r²SCAN+rVV10 gives GaS in P63/mmc a volume of 18 Å³ per atom.
hybrid DFT (HSE06) gives HfTiNiW3 in R3m a volume of 16 Å³ per atom.
LDA+U predicts that CdZn3STe3 in Amm2 has a volume of 26 Å³ per atom.
DFT (PBEsol) predicts that MgHgZnS3 in P3m1 has a volume of 22 Å³ per atom.
DFT (PBEsol) predicts that Sr2IrPtN2 in Pmmm has a volume of 18 Å³ per atom.
Experimentally, unstrained Zn3MoN4 (Pmn21) has a volume of 12.33 Å³/atom (295 K, diffraction). DFT (r2SCAN) predicts that wurtzite-derived Zn3MoN4 (-1% biaxial strain parallel to (001)) has a volume of 12 Å³ per atom.
DFT (r2SCAN) gives tribarium diarsenide in P-3m1 a volume of 39 Å³ per atom.
HISS gives Cu2CdSnSeTe3 in Cm (-1.5% uniaxial strain along [010]) a volume of 28 Å³ per atom.
MACE-MPA-0+D3(BJ) (machine-learned potential) predicts that Rb2InBiI6 in R3 (at p = 1 GPa) (remark: doubtful: it relaxed to a cell whose proportions differ from the given one's by over 8%) has a volume of 42 Å³ per atom.
PET-OMAD-S+D3(BJ) (machine-learned potential) predicts that KLaCs2I6 in R3 (remark: doubtful: it relaxed to a cell whose proportions differ from the given one's by over 8%) has a volume of 45 Å³ per atom.
HISS gives V2In in I4/mmm (uniaxial strain ∥ [001]: +1.5%) a volume of 16 Å³ per atom.
Experimentally, LiNbO3 (R-3) has a volume of 11.26 Å³/atom (diffraction). DFT (r2SCAN) gives ilmenite-type lithium metaniobate a volume of 11 Å³ per atom.
DFT (r2SCAN) predicts that Ba2ZrTiS6 in Fm-3m has a volume of 24 Å³ per atom.
DFT (PBEsol) predicts that TiCuZnGa in Pmmm has a volume of 14 Å³ per atom.
hybrid DFT (HSE06) predicts that Ba2IrO3 in Immm has a volume of 17 Å³ per atom.
hybrid DFT (HSE06) gives Ba2Zn2SiPb in P-6m2 a volume of 30 Å³ per atom.
hybrid DFT (HSE06) gives BaSrHf3Se8 in Cm a volume of 30 Å³ per atom.
DFT (r2SCAN) predicts that SrCaNI in R-3m has a volume of 25 Å³ per atom.
r²SCAN+rVV10 predicts that Hf4N in Cmmm has a volume of 18 Å³ per atom.
DFT (PBEsol) gives Cu2HgIn2Se3S2 in Cm a volume of 24 Å³ per atom.
DFT (PBEsol) gives B1 baria (uniaxial strain ∥ [001]: +0.8%) a volume of 21 Å³ per atom.
Experimentally, LaAuO3 (Pbcm) has a volume of 15.02 Å³/atom (diffraction). MACE-MPA-0 (machine-learned potential) gives LaAuO3 in Ama2 a volume of 16 Å³ per atom.
Experiment gives unstrained VTe2 (C2/m) a volume of 24.47 Å³/atom (diffraction). r²SCAN+rVV10 gives vanadium(IV) telluride in P-6m2 (-1% biaxial strain parallel to (0001)) a volume of 27 Å³ per atom.
DFT (PBEsol) gives GaAlPN in P3m1 a volume of 15 Å³ per atom.